1. tetragonal PbTiO3 (P4mm), -1.5% uniaxial strain along [110]: GGA-PBE (remark: without LO-TO splitting) highest optical phonon frequency at Γ 750 cm⁻¹; vs measured: unstrained PbTiO3 (tetragonal perovskite, P4mm): highest zone-centre phonon 626.8 cm⁻¹ (ceramic, 300 K, unpolarised Raman)
2. SrCaTiSnO₆ (Pmm2): MACE-MPA-0 (machine-learned potential) (remark: without LO-TO splitting) highest optical phonon frequency at Γ 760 cm⁻¹
3. open-framework Si (Si24), (001) plane strained biaxially by -2.25%: r²SCAN (remark: without LO-TO splitting) highest optical phonon frequency at Γ 564 cm⁻¹; vs measured: unstrained Si (diamond cubic, Fd-3m): highest zone-centre phonon 520.4 cm⁻¹ (Raman spectroscopy)
4. Cs2YAsSe (P-6m2): PET-OMat-S (machine-learned potential) (remark: doubtful: it relaxed to a cell whose proportions differ from the given one's by over 8%; without LO-TO splitting) highest optical phonon frequency at Γ 220 cm⁻¹
5. ZrO₂ (Fm3̄m), cell parameters taken from CeO₂: GGA-PBEsol (remark: without LO-TO splitting) highest optical phonon frequency at Γ 412 cm⁻¹; vs measured: unstrained ZrO2 (monoclinic, P21/c): highest zone-centre phonon 757 cm⁻¹ (highest Raman-active mode, Raman spectroscopy)
6. Cs₂PtAuO₆ (Fm3̄m): SevenNet-l3i5 (machine-learned potential) (remark: without LO-TO splitting) highest optical phonon frequency at Γ 429 cm⁻¹
7. CoF₂ (P4₂/mnm), +1.6% biaxial (001) strain at constant perpendicular cell length: LDA (remark: without LO-TO splitting) highest optical phonon frequency at Γ 458 cm⁻¹
8. Co₂Ag₃ (R3̄m): MACE-MPA-0 (machine-learned potential) (remark: without LO-TO splitting) highest optical phonon frequency at Γ 187 cm⁻¹
9. ordered W₀.₅Mo₀.₅O₃ (Amm2), (001) plane strained biaxially by +1%: r²SCAN (remark: without LO-TO splitting) highest optical phonon frequency at Γ 957 cm⁻¹
10. CaPb₂TeO₆ (Fm3̄m): SevenNet-l3i5 (machine-learned potential) (remark: without LO-TO splitting) highest optical phonon frequency at Γ 738 cm⁻¹
11. Al₆Se₇ (P2₁/m): PET-OMAD-S (machine-learned potential) (remark: without LO-TO splitting) highest optical phonon frequency at Γ 423 cm⁻¹
12. anatase HfO₂, (001) plane strained biaxially by -0.5%: MACE-MPA-0+D3(BJ) (machine-learned potential) (remark: without LO-TO splitting) highest optical phonon frequency at Γ 593 cm⁻¹; vs measured: unstrained HfO2 (P21/c): highest zone-centre phonon 773 cm⁻¹ (Raman scattering)
13. InGa₂P₃ (P3m1), (112̄0) plane strained biaxially by -2.4%: PET-OMAD-S (machine-learned potential) (remark: without LO-TO splitting) highest optical phonon frequency at Γ 380 cm⁻¹
14. ordered HgSe₀.₅Te₀.₅ (P4̄m2): GGA-PBE (remark: without LO-TO splitting) highest optical phonon frequency at Γ 137 cm⁻¹
15. InAlPSb (R3m), cell parameters taken from InAlAsSb: SevenNet-0 (machine-learned potential) (remark: without LO-TO splitting) highest optical phonon frequency at Γ 387 cm⁻¹
16. PbFCl-type CaFCl: MACE-MPA-0 (machine-learned potential) (remark: without LO-TO splitting) highest optical phonon frequency at Γ 329 cm⁻¹